Calculated properties

FeSb2O4 (space group P42/mbc) was studied in r2SCAN+rVV10, where its calculated band gap equals 0.08 eV. Ba3Dy2P4S16 (space group Pbcn) was studied in AM05 (remark: 4f levels left out), where its calculated band gap equals 2.37 eV. Within r2SCANh, zircon-type lutetium orthovanadate is found to have a calculated band gap of 4.25 eV. Measurements on it find a band gap of 3.87 eV (luminescence excitation spectra). Within PBE0, GaMo4S8 (space group F-43m) is found to have a calculated band gap of 1.56 eV. Within B3LYP, MnSiO3 (manganese metasilicate) (space group P21/c) is found to have a calculated band gap of 4.47 eV. Na2ZnGe2S6 (space group Cc) was studied in rVV10, where its calculated band gap equals 1.96 eV. Experimentally, it has a band gap of 3.25 eV. Within G0W0 from r2SCAN, Sr2SnS3F2 (space group Pnma) (on the r2SCAN structure) is found to have a calculated band gap of 3.94 eV. Experimentally, Sr2SnS3F2 (orthorhombic) has a band gap of 3.06 eV. Within G0W0 from r2SCAN, plus r2SCAN's shift by spin-orbit coupling, HgIn2Se4 (space group I-4) (on the r2SCAN+rVV10 structure) is found to have a calculated band gap of 1.52 eV. In the lab, it shows a band gap of 1.45 eV. HgCl2 (mercury(II) chloride) (space group Pnma) (on the r2SCAN+rVV10 structure) was studied in DD-RSH-CAM with spin-orbit coupling, where its calculated band gap equals 5.53 eV. Measurements on it find a band gap of 4.4 eV. Within HISS, NiTa2O6 (nickel tantalate) (space group P42/mnm) (on the r2SCAN+U structure) is found to have a calculated band gap of 5.23 eV. orthorhombic aluminum tungstate was studied in r2SCAN+D3 (remark: D3 may have made this false), where its calculated band gap equals 5.05 eV. Ca5(BO3)3F (space group Cm) was studied in HSE06, where its calculated band gap equals 5.98 eV. Within B3LYP, CsSbSe2 (space group P21/c) (on the r2SCAN+rVV10 structure) is found to have a calculated band gap of 2.31 eV. Within B3LYP, Rb3Nb2AsSe11 (space group Cc) is found to have a calculated band gap of 2.44 eV. Within r2SCANh, beta-NaFeO2-type zinc germanium nitride is found to have a calculated band gap of 3.13 eV. As measured, it has a band gap of 3.3 eV (approximate value). Within evGW0, rhombohedral CsGeCl3 (space group R3m) (on the r2SCAN+rVV10 structure) is found to have a calculated band gap of 3.57 eV. carlinite (thallous sulfide) was studied in r2SCAN, corrected for spin-orbit coupling, where its calculated band gap equals 0.96 eV. As measured, it has a band gap of 1.12 eV (anti-CdI2-type superstructure, optical absorption). Within HSE06+D3, Ba5In4Te4S7 (space group Imm2) is found to have a calculated band gap of 2.15 eV. In experiments on Ba5In4Te4S7 (Imm2), the band gap is 2.13 eV (optical absorption edge). rhombohedral Sb2Te3 (space group R-3m) (on the r2SCAN+rVV10 structure) was studied in r2SCANh, where its calculated band gap equals 0.57 eV. Experiment gives it a band gap of 0.3 eV (rhombohedral). Cs2MgSn3Se8 (space group P212121) (on the r2SCAN+rVV10 structure) was studied in HSE06 with spin-orbit coupling, where its calculated band gap equals 2.07 eV. Experimentally, Cs2MgSn3Se8 (P212121) has a band gap of 1.92 eV (orthorhombic). Within r2SCAN0, Pb2O3 (lead sesquioxide) (space group P21/c) is found to have a calculated band gap of 3.03 eV. Within DD-RSH-CAM with spin-orbit coupling, CsLaP4O12 (space group P21) (on the r2SCAN structure) is found to have a calculated band gap of 10.14 eV. K3B6O10Cl (KBOC) (space group R3m) (on the r2SCAN structure) was studied in LC-ωPBE, where its calculated band gap equals 12.56 eV. La4InSbS9 (space group P41212) (on the r2SCAN structure) was studied in HSE06, where its calculated band gap equals 3.21 eV. Experimentally, it has an optical gap of 2.07 eV. portlandite (slaked lime) was studied in HSE06, where its calculated band gap equals 5.88 eV. Within SCAN, beta-silver(I) molybdate is found to have a calculated band gap of 2.33 eV. Measurements on it find an optical gap of 3.38 eV (the highest of five samples, the lowest being 3.30 eV, at an unstated temperature, by diffuse reflectance, on a powder). LiZnP (lithium zinc phosphide) (space group F-43m) was studied in PBE, where its calculated band gap equals 1.34 eV. In experiments on it, the band gap is 2.04 eV (direct). CuP2 (space group P21/c) was studied in rev-vdW-DF2, where its calculated band gap equals 0.81 eV. When it is measured, the band gap is 1.51 eV (optical absorption edge at room temperature). Hg3AsS4Br (space group P63mc) (on the r2SCAN structure) was studied in DD-r2SCANH with spin-orbit coupling, where its calculated band gap equals 2.65 eV. In experiments on it, the band gap is 2.43 eV (optical absorption). orthorhombic lanthanum gallate (space group Pnma) was studied in B3LYP, where its calculated band gap equals 5.32 eV. Experiment gives it a band gap of 4.4 eV. chalcopyrite cadmium germanium phosphide (space group I-42d) (on the r2SCAN structure) was studied in G0W0 from r2SCAN, where its calculated band gap equals 1.70 eV. Measurements on it find a band gap of 1.72 eV. Within HSE06, manganese germanium diphosphide chalcopyrite (on the r2SCAN structure) is found to have a calculated band gap of 1.83 eV.